Computed values

Calculations on ordered Mg0.2Cd0.8S0.4Se0.6 in R3m with r²SCAN (remark: without LO-TO splitting) yield a highest-frequency Γ mode without LO–TO splitting of 322 1/cm.

With PET-MAD-S 1.6 (machine-learned potential), we obtain for C40 NbSi2 an average volume per atom of 14.5 Å³/atom. Experiment gives NbSi2 (P6222) a volume of 14.60 Å³/atom (diffraction).

With PBE0, we obtain for FeAuF6 in R-3 a maximum local spin moment of 4.261 μB.

With DD-PBE0, we obtain for S in C2/m a calculated Eg of 1.65 eV. In experiments on S (Fddd), the band gap is 2.65 eV (298 K).